Calculated properties

At the optB88-vdW level, In3NAs2 [No. 156] shows a density of states within about 0.2 eV of the Fermi level of 0.144 states/eV per atom.

According to rev-vdW-DF2, β-GeBr4 (pressure: 3 GPa) has a volume of 28.0 Å³/atom. Measurements on GeBr4 (P21/c) at ambient pressure find a volume of 34.68 Å³/atom (93 K, diffraction).

At the HSEsol level, RuTaO4 [No. 31] shows a calculated band gap of 0.00 eV.

According to PBE, CuGdLaO4 [No. 107] ((001) in-plane biaxial strain of +1.5%) has a largest spin moment on one atom of 6.769 μB, an energy relative to the unstrained cell of 6.151 meV/atom and a mean in-plane stress, positive in tension of 4.911 GPa.

At the r²SCAN+rVV10 level, Pt2HfSi [P21/m] (remark: doubtful: it includes the strain energy of another functional's geometry) shows an energy of formation of -0.90 eV/atom.

At the LDA level, a 2D sheet of InSe shows a hole mass (harmonic mean over directions) of 3.396 m_e.

At the GFN1-xTB (tight binding) level, Al2InP3 [No. 156] ([1-100] axis strained uniaxially by +2%) shows an energy relative to the unstrained cell of 2.377 meV/atom and a uniaxial stress, positive in tension of 1.670 GPa.

According to PET-MAD-S 1.6 (machine-learned potential), cubic AlN [No. 216] has a bulk modulus of 192 GPa. In the lab, AlN (wurtzite, P63mc) shows a bulk modulus of 209 GPa (ultrasonics).

According to r2SCAN, BTiN2Cl [I-4m2] has a volume of 12.0 Å³/atom.

At the PBEsol level, InGa2AlO6 [R3] (+0.5% uniaxial strain along [1-100]) shows a mean electron mass of 0.24 m_e.

According to PET-MAD-S 1.6 (machine-learned potential), Na2Nb3S6 [R32] (+2% uniaxial strain along [0001]) has an energy relative to the unstrained cell of 2.274 meV/atom and a uniaxial stress, positive in tension of 1.809 GPa.

According to PBEsol, Al2CuCGe [No. 156] (remark: doubtful: it includes the strain energy of another functional's geometry) has an energy of formation of 0.28 eV/atom.

According to PBE, Co2PI [No. 187] (pressure: 5 GPa) has a volume of 15.3 Å³/atom.

At the PBEsol level, ZrS2 [P42/nmc] shows a lowest optical phonon at the zone centre (negative if imaginary) of -47.76 cm⁻¹.

According to LDA, Pb3SnCGe3 [No. 8] (remark: doubtful: it includes the strain energy of another functional's geometry) has an energy of formation of 0.56 eV/atom.

At the MACE-MPA-0 (machine-learned potential) level, SnTaSr2O6 [No. 123] shows a shear modulus (Hill average) of 68.98 GPa, a Young's modulus (Hill average) of 165.9 GPa, an elastic constant C11 of 235.4 GPa, an elastic constant C12 of 40.14 GPa, an elastic constant C13 of 28.48 GPa and an elastic constant C33 of 179.9 GPa.

According to r2SCAN, L12 Pt3Ni [Pm-3m] (remark: not the ground state; doubtful) has a net moment of 0.44 μB/atom.

At the r2SCAN level, HgV7O12 [No. 12] shows a largest spin moment on one atom of 1.910 μB.

According to AM05, RbKAs2F12 [P-1] (on the lattice of CsKAs2F12) has a mean electron mass of 0.93 m_e.

At the r2SCAN level, MgZnO2 [R-3m] (+2% uniaxial strain along [0001]) shows a lowest optical phonon at the zone centre (negative if imaginary) of 105.0 cm⁻¹, a mean electronic relative permittivity of 3.781, a long-wavelength refractive index (mean over directions) of 1.945 and a birefringence (extraordinary less ordinary index) of -0.016.

At the CHGNet 0.3.0 (machine-learned potential) level, W3O8 [No. 65] ((001) in-plane biaxial strain of -0.75%) shows an energy relative to the unstrained cell of 2.471 meV/atom and a mean in-plane stress, positive in tension of -4.539 GPa.

According to GFN1-xTB (tight binding), Ga2PAs [No. 156] ((0001) in-plane biaxial strain of +3%) has a volume of 24.3 Å³/atom.

At the optB86b-vdW level, L12 FePt3 (remark: not the ground state) shows an elastic constant C12 of 200.3 GPa, an elastic constant C44 of 104.0 GPa, a largest spin moment on one atom of 3.204 μB, a Poisson's ratio (Hill average) of 0.345, a longitudinal speed of sound in a polycrystal of 4.397 km/s and a transverse speed of sound in a polycrystal of 2.140 km/s. In experiments on FePt3 (Pm-3m), the ordered moment is 3.3 μB (for Fe).

At the rVV10 level, Mo3WS8 [No. 187] ((0001) in-plane biaxial strain of -1.6%) shows a lattice constant a of 3.163 Å, a lattice constant c of 25.06 Å, a density of 5.568 g/cm³, a mean distance to the nearest neighbour of 2.425 Å, a shortest distance from S to its first shell of neighbours of 2.424 Å and a longest distance from S to its first shell of neighbours of 2.430 Å.